Compound, Symmetry, Case, Theory, Remark, Result, observed
LiNbOsSn, F-43m, -, hybrid DFT (HSE06), -, formation energy -0.4 eV/atom, -
Sc2InAlN4, Cmmm, -, rMS-RPBEl, -, volume 11 Å³/atom, -
NbAlPb₂O₆, Fm3̄m, -, hybrid DFT (HSE06), -, computed smallest direct gap 3.739 eV, -
Au₂BaP₄, I4/mmm, -, vdW-DF-cx, -, volume 22 Å³/atom, "Au2BaP4 (Fddd): volume = 22.54 Å³/atom (293 K, diffraction)"
Ga3P2As, P3m1, -0.75% biaxial strain in the (0001) plane, DFT (PBEsol), -, "energy relative to the unstrained cell 1.522 meV/atom; mean in-plane stress, positive in tension -1.425 GPa", -
Be3ZnSe4, P-43m, at 10 GPa, DFT (r2SCAN), -, lowest optical phonon at the zone centre (negative if imaginary) 102.0 cm⁻¹, -
Ca2MgN2, C2/m, -, MACE-MPA-0 (machine-learned potential), -, volume 17 Å³/atom, -
wurtzite BeS, -, under an applied pressure of 1.5 GPa, HSEsol, -, volume 14 Å³/atom, -
HfCdN₂, R3̄m, under biaxial strain of +1.6% in the (0001) plane, WC, -, "energy relative to the unstrained cell 8.502 meV/atom; mean in-plane stress, positive in tension 6.637 GPa", -
Ta2TiIr, Fm-3m, -, PET-MAD-S 1.6 (machine-learned potential), -, formation energy -0.3 eV/atom, -
SnZn₂SiSbP₃, P1, -, DFT (LDA), doubtful: it includes the strain energy of another functional's geometry, formation energy -0.1 eV/atom, -
NaLiSrSiO4, I-4, -, AFQMC, -, cohesive energy 5.357 eV/atom, -
Pd4AuSn, C2/m, +1.5% uniaxial strain along [001], hybrid DFT (HSE06), -, lowest optical phonon at the zone centre (negative if imaginary) 93.93 cm⁻¹, -
MoTa₂CN₂, Pm, -, hybrid DFT (HSE06), -, density of states within about 0.2 eV of the Fermi level 0.122 states/eV per atom, -
Al₃GaAsP₂Sb, Amm2, -, LAK, doubtful: the cell isn't fully relaxed, volume 24 Å³/atom, -
AgPt₄Sr, F4̄3m, constrained to the CaPt₄Ag lattice, DFT (r2SCAN), -, phonon-limited resistivity at 300 K 23 μΩ cm, -
Ag₂Y₂Se₃S, Cm, -, MVS, -, hole mass (harmonic mean over directions) 0.750 m_e, -
SnZrGe2O7, C2, -, hybrid DFT (HSE06), without LO-TO splitting, highest zone-center phonon frequency 901 cm-1, -
SrMgCuZn, R3m, -, AM05, -, density of states within about 0.2 eV of the Fermi level 0.522 states/eV per atom; mean Fermi velocity 6.270 10⁵ m/s, -
CuNb, P6₃/mmc, -, DFT (LDA), -, volume 16 Å³/atom, -
Sn5S4Se, R-3m, on the lattice of Pb5S4Se, DFT (r2SCAN), -, lowest optical phonon at the zone centre (negative if imaginary) -110.5 cm⁻¹, -
BaSrO2, Pmma, -, DFT (PBEsol), doubtful: two programs disagree under PBEsol, energy of mixing from BaO and SrO in the P63/mmc structure 36.40 meV/atom, -
Al₂BaGe₂O₈, P3̄, -, mTASK, doubtful, hole mass (harmonic mean over directions) 7.709 m_e, -
Cd₃HgS₃Se, R3m, -, DFT (PBEsol), -, formation energy -0.5 eV/atom, -
HgZn3STe3, P3m1, +2.4% biaxial strain in the (10-10) plane, GAM, -, volume 31 Å³/atom, -
GaB₂NSb₂, P3m1, -, BLYP, -, volume 18 Å³/atom, -
tetradymite (Bi2Te2S), R-3m, -, rVV10, -, lowest optical phonon at the zone centre (negative if imaginary) 35.50 cm⁻¹, -
Mo₃V₂Hf, Cmmm, -, DFT (PBEsol), -, volume 15 Å³/atom, -
InGa3P2Sb2, P3m1, +3% biaxial strain in the (0001) plane, hybrid DFT (HSE06), -, "density of states within about 0.2 eV of the Fermi level 0.026 states/eV per atom; energy relative to the unstrained cell 19.69 meV/atom; mean in-plane stress, positive in tension 3.845 GPa", -
CsN₃, P4/mmm, -, hybrid DFT (HSE06), -, computed smallest direct gap 5.055 eV, -
HfCaNa₂Te₄, P2/m, "(001) plane strained biaxially by -2.4%, remaining dimensions unchanged", hybrid DFT (HSE06), -, mean distance to the nearest neighbour 2.989 Å; shortest distance from Te to its first shell of neighbours 2.879 Å; longest distance from Te to its first shell of neighbours 3.277 Å, -
Hg₄S₃Se, Pmn2₁, -, DFT (r2SCAN), -, formation energy -0.2 eV/atom, -